{"formula": "cubic SrZrO3", "case": "+2% biaxial strain in the (111) plane", "xc": "TPSS", "direction-averaged hole mass m_h (harmonic mean) [m_e]": 1.311}
{"formula": "Nb2S2SeTe", "sg": "P3m1", "xc": "PBE", "remark": "doubtful: it includes the strain energy of another functional's geometry", "heat of formation [eV/atom]": -0.8}
{"formula": "PbSi7C4Ge4", "sg": "#156", "xc": "LAK", "density of states N(E) averaged over approximately E_F ± 0.4 eV [states/eV per atom]": 0.212}
{"formula": "InGaSe2", "sg": "P4/mmm", "xc": "PBE", "heat of formation [eV/atom]": -0.4}
{"formula": "K2HgF4", "sg": "#139", "xc": "PBE0@PBE", "computed minimum direct energy gap [eV]": 6.156}
{"formula": "V6GeSi", "sg": "#200", "case": "+1.2% uniaxial strain along [001]", "xc": "PBE", "V/N [Å3/atom]": 13}
{"formula": "GaAl2BN4", "sg": "#187", "xc": "PBE+D3(BJ)", "remark": "doubtful: the cell is unstable against strain in DFT", "elastic constant C11 [GPa]": 317.4, "elastic constant C12 [GPa]": 368.5, "elastic constant C13 [GPa]": 17.82, "elastic constant C33 [GPa]": 29.95, "elastic constant C44 [GPa]": 15.44}
{"formula": "CuPt-ordered InGaSb2", "xc": "r²SCAN+D3(BJ)", "bulk modulus K [GPa]": 49}
{"formula": "HfZrO4", "sg": "#115", "xc": "PBE", "V/N [Å3/atom]": 11}
{"formula": "Sn2SSe", "sg": "#59", "xc": "MACE-MPA-0 (machine-learned potential)", "V/N [Å3/atom]": 26}
{"formula": "RbAgIn2Br8", "sg": "#2", "xc": "PBEsol", "average electron effective mass [m_e]": 0.36}
{"formula": "MnFeNi", "sg": "#44", "case": "-2.4% biaxial strain in the (001) plane", "xc": "PBEsol", "remark": "doubtful", "V/N [Å3/atom]": 10}
{"formula": "Ga2PAs", "sg": "#6", "case": "+2.4% biaxial strain in the (010) plane", "xc": "LDA", "direction-averaged hole mass m_h (harmonic mean) [m_e]": 0.114, "strain energy [meV atom⁻¹]": 12.56, "mean biaxial stress (tension positive) [GPa]": 4.008}
{"formula": "ScAlSi2O7", "sg": "#5", "case": "+0.75% biaxial strain in the (100) plane", "xc": "GLLB-SC", "direction-averaged hole mass m_h (harmonic mean) [m_e]": 2.856}
{"formula": "MgHg5S6", "sg": "Cm", "xc": "PET-OMat-S (machine-learned potential)", "bulk modulus K [GPa]": 51}
{"formula": "Pt4Se7Te", "sg": "#8", "xc": "LDA", "density of states N(E) averaged over approximately E_F ± 0.4 eV [states/eV per atom]": 0.294}
{"formula": "RuCrCl6", "case": "sheet", "xc": "PBE+D2", "maximum local spin moment [Bohr magnetons]": 2.621}
{"formula": "Sn7C4Ge3", "sg": "#160", "case": "at 3 GPa", "xc": "PBE", "density of states N(E) averaged over approximately E_F ± 0.4 eV [states/eV per atom]": 0.303}
{"formula": "LiAg3O2", "sg": "Ibam", "case": "+3.38% shear strain between [010] and [001]", "xc": "PBE", "average electron effective mass [m_e]": 1.41}
{"formula": "Cd2SnSiO6", "sg": "#146", "xc": "HSE06@PBE", "computed VBM–CBM gap [eV]": 3.3}
{"formula": "Mg4Zn4S5Se3", "sg": "#160", "case": "-1% biaxial strain in the (0001) plane", "xc": "PBEsol", "a-axis lattice constant [angstrom]": 3.913, "c-axis lattice parameter [angstrom]": 78.78, "mass density [g/cm^3]": 3.604, "nearest-neighbor distance averaged over all atoms [angstrom]": 2.385, "shortest bond length from S to its first coordination sphere [angstrom]": 2.313, "longest S–X distance (X = first-shell neighbor) [angstrom]": 2.447}
{"formula": "Nb2CAs MAX phase", "case": "+0.75% biaxial strain in the (0001) plane", "xc": "MACE-MPA-0 (machine-learned potential)", "V/N [Å3/atom]": 15}
{"formula": "CdBiO2Cl", "sg": "#11", "case": "-0.5% uniaxial strain along [001]", "expt.": "CdBiO2Cl (P21/m): a = 7.588, b = 4.14, c = 6.059 Å (293 K, powder X-ray diffraction, on the paper's own axes)", "xc": "PBE+D3(BJ)", "a-axis lattice constant [angstrom]": 6.100, "b-axis length [angstrom]": 4.208, "c-axis lattice parameter [angstrom]": 7.567, "mass density [g/cm^3]": 6.766, "nearest-neighbor distance averaged over all atoms [angstrom]": 2.258, "shortest bond length from Cl to its first coordination sphere [angstrom]": 2.535}
{"formula": "AlCl3", "case": "sheet", "xc": "r2SCAN", "electron affinity [eV]": 2.0}
{"formula": "CaZn2AsBi", "sg": "P3m1", "xc": "PET-OMAD-S (machine-learned potential)", "heat of formation [eV/atom]": -0.4}
{"formula": "Na2BiSbO6", "sg": "#146", "case": "-1% biaxial strain in the (0001) plane", "xc": "PBE", "average electron effective mass [m_e]": 0.43}
{"formula": "LaScO3", "sg": "#156", "case": "at 8 GPa", "expt.": "LaScO3 (Pnma) at ambient pressure: volume 13.31 Å³/atom (diffraction)", "xc": "MACE-MPA-0 (machine-learned potential)", "V/N [Å3/atom]": 13}
{"formula": "Cs2LiInCl4", "sg": "#99", "xc": "PBEsol", "average electron effective mass [m_e]": 0.57}
{"formula": "GaAlO3", "sg": "#8", "case": "-3% biaxial strain in the (001) plane", "xc": "PBEsol", "longest Ga–X distance (X = first-shell neighbor) [angstrom]": 2.030, "strain perpendicular to the (001) plane [%]": 2.107}
{"formula": "zinc-blende AlP", "sg": "#216", "xc": "r²SCAN+D4", "V/N [Å3/atom]": 20}
{"formula": "CuPt-ordered GaAlAs2", "sg": "#160", "case": "-3% uniaxial strain along [1-100]", "xc": "PBE", "remark": "without LO-TO splitting", "top zone-centre optical mode [1/cm]": 356}
{"formula": "MnCoAgSn", "sg": "#216", "xc": "SevenNet-l3i5 (machine-learned potential)", "elastic constant C11 [GPa]": 90.12, "elastic constant C12 [GPa]": 100.4, "elastic constant C44 [GPa]": 35.12}